Q: What does PET-OMat-S (machine-learned potential) give for a sheet of NbSe2 (-0.5% in-plane biaxial strain) (remark: without LO-TO splitting)?
A: The top optical phonon is 288 cm-1.

Q: What does LDA give for SnNiCu2 (space group Pm)?
A: The lattice constant a is 4.608 Å, the lattice constant b is 4.224 Å, the lattice constant c is 5.265 Å, the density is 9.869 g/cm³, the mean distance to the nearest neighbour is 2.548 Å and the β of the conventional cell is 90.47 °.

Q: What does PBE+D3(BJ) give for GaAuSSe (space group P-3m1)?
A: The volume is 21.0 Å³/atom.

Q: What does PBEsol give for TiZrBa2O6 (space group P4/mmm) (+1.6% axial strain in the [110] direction)?
A: The volume is 13.7 Å³/atom.

Q: What does LDA give for Al2Ru (space group P4/mmm)?
A: The calculated band gap is 0.00 eV.
Experimentally, Al2Ru (Fddd) has a band gap of 0.3 eV (polycrystal, 95% dense, Arrhenius fit of resistivity above 500 K).

Q: What does PBEsol give for Al7Sn (space group P4/mmm) (using the GaAl7 cell parameters)?
A: The density of states within about 0.2 eV of the Fermi level is 0.392 states/eV per atom.

Q: What does r2SCAN give for Sb3Ga3N4As2 (space group P3m1) (remark: doubtful: it includes the strain energy of another functional's geometry)?
A: The energy of formation is 0.31 eV/atom.

Task: estimate the GFN1-xTB (tight binding) result for a sheet of MoWS3Se (remark: doubtful).
Answer: hole mass (harmonic mean over directions) 1.488 m_e

Q: What does GLLB-SC give for vacancy-ordered double perovskite PtCs2Cl6 (+1.5% biaxial strain parallel to (001))?
A: The calculated smallest direct gap is 3.603 eV.
In the lab, unstrained PtCs2Cl6 (Fm-3m) shows an optical gap of 2.16 eV (powder).

Q: What does PET-MAD-S 1.6 (machine-learned potential) give for Sn5Ge11 (space group P3m1) (at a pressure of 3 GPa)?
A: The volume is 25.5 Å³/atom.

Q: What does PBEsol give for YGa2InN4 (space group P-42m)?
A: The mean electron mass is 0.17 m_e.

Task: estimate the PBE result for Hg2Cd4STe5 (space group P3m1) (+1% axial strain in the [0001] direction).
Answer: mean transverse strain -0.279 %

Task: estimate the LDA result for B2NP (space group P-6m2).
Answer: volume 11.8 Å³/atom

Q: What does LDA give for SnSi5Ge6 (space group Pm) (-1.6% uniaxial strain along [100]) (remark: doubtful: the gap is so narrow that the bands may be inverted)?
A: The mean electron mass is 0.26 m_e.

Q: What does r2SCAN give for NbHfO4 (space group P-4m2)?
A: The density of states within about 0.2 eV of the Fermi level is 0.652 states/eV per atom.

Task: estimate the PBEsol result for Ti4MoC5 (space group R-3m) (remark: doubtful: it includes the strain energy of another functional's geometry).
Answer: energy of formation -0.77 eV/atom

Q: What does SevenNet-l3i5 (machine-learned potential) give for AcH2 (space group Fm-3m)?
A: The volume is 17.2 Å³/atom.

Task: estimate the PBEsol result for Ge2SSe (space group Pmn2_1).
Answer: mean electron mass 0.27 m_e

Q: What does r2SCAN give for beta-SrCN2 (space group R-3m)?
A: The density is 3.072 g/cm³, the mean distance to the nearest neighbour is 1.582 Å, the lattice constant a is 3.975 Å, the lattice constant c is 15.13 Å and the mean distance from the Sr site to its 6 nearest neighbours is 2.632 Å.
Measurements on it find a = 3.973, c = 15.028 Å (293 K, diffraction).

Q: What does rVV10 give for Sn2HfPb3S9 (space group Cmmm) (remark: doubtful)?
A: The density of states within about 0.4 eV of the Fermi level is 0.267 states/eV per atom.

Q: What does LAK give for half-Heusler NiHfSi?
A: The energy of formation is -0.73 eV/atom.

Task: estimate the PBE result for SnGe2SeTe2 (space group Imm2).
Answer: volume 28.4 Å³/atom

Q: What does optB88-vdW give for InAg2 (space group P6_3/mmc) (at a pressure of 2.5 GPa)?
A: The volume is 19.3 Å³/atom.

Q: What does r2SCAN give for Ir2W3Ti3 (space group Pmm2)?
A: The density of states within about 0.2 eV of the Fermi level is 0.582 states/eV per atom.